DFT-PBEsol run on C15 CaIr2 [Fd-3m] finished: bulk modulus = 186 GPa
DFT (LDA) run on NaCl-type SrSe finished: bulk modulus = 50 GPa; vs measured: bulk modulus = 45 GPa (powder, high-pressure X-ray diffraction)
DFT-PBEsol run on galena (PbS), under 2 GPa finished: bulk modulus = 68 GPa; vs measured: PbS (Fm-3m) at ambient pressure: bulk modulus = 52.9 GPa
DFT (LDA) run on Cs2ICl [P4/mmm, tetragonal] finished: bulk modulus = 19 GPa
DFT-PBE run on rock-salt CaTe [Fm-3m, cubic] finished: bulk modulus = 37 GPa; vs measured: bulk modulus = 42 GPa (powder)
PET-OMAD-S (machine-learned potential) run on Li2RhAl [F-43m, cubic] finished: bulk modulus = 85 GPa
DFT-PBEsol run on B3N2As [I-4m2] finished: bulk modulus = 255 GPa
PET-OMAD-S (machine-learned potential) run on Ta2VB6 [R-3m, rhombohedral] finished: bulk modulus = 253 GPa
MACE-MPA-0 (machine-learned potential) run on TaMoW2 [P4/mmm, tetragonal] finished: bulk modulus = 332 GPa
PET-OMAD-S (machine-learned potential) run on Ga2PSb [P3m1] finished: bulk modulus = 61 GPa
DFT-PBEsol run on NaBiS2 [R-3m] finished: bulk modulus = 44 GPa
DFT-PBEsol run on InAlN2 [P3m1, trigonal] finished: bulk modulus = 162 GPa
DFT-PBEsol run on fcc Tc finished: bulk modulus = 326 GPa; vs measured: Tc (P63/mmc): bulk modulus = 281 GPa
DFT-PBEsol run on A15 Nb3Ga [Pm-3n, cubic] finished: bulk modulus = 178 GPa; vs measured: bulk modulus = 198 GPa (powder)
PET-OMAD-S (machine-learned potential) run on In2GaAlSb4 [P-42m, tetragonal] finished: bulk modulus = 44 GPa
DFT-r2SCAN run on SnN3 [R-3m, rhombohedral] finished: bulk modulus = 113 GPa
DFT-PBEsol run on TiCu2Al [Fm-3m, cubic] finished: bulk modulus = 148 GPa
DFT-PBEsol run on ZrPtGe [F-43m, cubic], under uniaxial strain of -1% in the [110] direction finished: bulk modulus = 161 GPa
DFT-r2SCAN run on Zr2RuC [P63/mmc, hexagonal] finished: bulk modulus = 183 GPa
PET-OMAD-S (machine-learned potential) run on A15 V3Si finished: bulk modulus = 188 GPa; vs measured: bulk modulus = 176 GPa (300 K)
DFT-PBEsol run on Sr5Pb3 [I4/mmm, tetragonal] finished: bulk modulus = 25 GPa
DFT-PBEsol run on AlBN2 [R3m, rhombohedral], +1.6% equibiaxial strain in (0001) finished: bulk modulus = 228 GPa
DFT-PBEsol run on ScNi2Si2 [I4/mmm, tetragonal] finished: bulk modulus = 156 GPa
PET-OMAD-S (machine-learned potential) run on rock-salt CdS finished: bulk modulus = 77 GPa; vs measured: CdS (wurtzite, P63mc): bulk modulus = 62.7 GPa
DFT-PBEsol run on L12 TiRh3 finished: bulk modulus = 261 GPa
DFT-PBEsol run on InI [Cmcm] finished: bulk modulus = 21 GPa
DFT-PBEsol run on Hf2NbC2N [P3m1, trigonal] finished: bulk modulus = 276 GPa
DFT-PBEsol run on YCo3B2 [P6/mmm] finished: bulk modulus = 225 GPa
DFT-PBEsol run on half-Heusler CaAuBi finished: bulk modulus = 59 GPa
DFT-PBEsol run on GaSb-I, under uniaxial strain of +0.75% in the [111] direction finished: bulk modulus = 51 GPa; vs measured: unstrained GaSb (F-43m): bulk modulus = 57 GPa
PET-OMAD-S (machine-learned potential) run on LaScP2 [P4/mmm, tetragonal] finished: bulk modulus = 76 GPa
DFT-PBEsol run on Hf2CO [P-3m1, trigonal] finished: bulk modulus = 223 GPa